Computed values

With r²SCAN, we obtain for CrPd6In (space group P4/mmm) (+1% uniaxial strain along [100]) a calculated energy gap of 0.0 eV. Calculations on Ta2PbKO6 (space group Fm-3m) (under uniaxial strain of +2% in the [110] direction, other dimensions fixed) with r²SCAN yield a calculated energy gap of 0.0 eV. Calculations on CaAg2I4 (space group C2/m) with HSE yield a calculated energy gap of 3.3 eV. With r2SCAN+D3(BJ), we obtain for ordered TiTe1.25S0.75 (space group Cm) a calculated energy gap of 0.0 eV. Calculations on gamma-MgH2 (ε_[010] = +0.8%, uniaxial) with HSE yield a calculated energy gap of 4.8 eV. Experiment gives GeS (orthorhombic, Pnma) a band gap of 1.8 eV. With M06-SX, we obtain for GeS (space group P2_1/m) a calculated energy gap of 1.2 eV. With rev-vdW-DF2, we obtain for Al2SeSCl2 (space group Pm) (ε_[010] = -1.2%, uniaxial) a calculated energy gap of 3.5 eV. Calculations on B4P3As (space group I-42m) (under uniaxial strain of -3% in the [001] direction, other dimensions fixed) with GW (G0W0 from HSE06) yield a calculated energy gap of 1.7 eV. With GGA-PBEsol, we obtain for Zr6Sc2AsP3 (space group Amm2) a calculated energy gap of 0.0 eV. Calculations on HgPb3S4 (space group P4/mmm) with HSE yield a calculated energy gap of 0.0 eV. With rMS-RPBEl, we obtain for Ag2SiS3 (space group P2_1/c) (ε_[010] = +3%, uniaxial) a calculated energy gap of 1.7 eV. With GGA-PBEsol, we obtain for Zn4Si3GeO12 (space group P-1) (at 7.5 GPa) a calculated energy gap of 3.5 eV. Experimentally, Zr0.5Ti0.5O2 (alloy, Pbcn) has a band gap of 3.65 eV (diffuse reflectance at room temperature). Calculations on ordered Zr0.5Ti0.5O2 (space group P2/c) with mBJ yield a calculated energy gap of 4.0 eV. Calculations on RuTiSi (space group P-62m) with HSE yield a calculated energy gap of 0.0 eV. Calculations on ZnAg2SiS2Te2 (space group C2) with HSE yield a calculated energy gap of 1.7 eV. Calculations on NaZrPO5 (space group C2/c) (+3.6% biaxial strain in the (001) plane, other dimensions held) with r²SCAN yield a calculated energy gap of 4.6 eV.